With PBEsol0, we obtain for YScIn₂N₄ [Cm] a computed bandgap energy of 2.8 eV.
With HSE06@PBE, we obtain for ordered Ga₀.₂₅Al₀.₇₅N [P4̄m2] (pressurized to 10 GPa) a computed bandgap energy of 4.6 eV. Measurements on Ga0.25Al0.75N (alloy, wurtzite, P63mc) find a band gap of 5.25 eV (film, 300 K, deep-UV photoluminescence).
With PBE, we obtain for KSbF₆ [P4₂/mcm] a computed bandgap energy of 4.2 eV.
With AM05, we obtain for AuCuNiSn [F-43m] a computed bandgap energy of 0.0 eV.
With r2SCAN, we obtain for HfTaC₂ [P4/mmm] (pressurized to 5 GPa) a computed bandgap energy of 0.0 eV.
With HSE06@PBE, we obtain for clinoenstatite (MgSiO₃) [P2₁/c] ([010]–[001] shear strain: +2.25%) a computed bandgap energy of 6.5 eV. When unstrained MgSiO3 (enstatite, Pbca) is measured, the band gap is 8.8 eV (300 K, normal-incidence specular reflectance).
Calculations on ScInGa2Se6 [R3] with WC yield a computed bandgap energy of 0.4 eV.
Calculations on ZnO (under biaxial strain of -1.5% in the (112̄0) plane) with LAK yield a computed bandgap energy of 1.4 eV. In the lab, unstrained ZnO (wurtzite, P63mc) shows a band gap of 3.4 eV (300 K).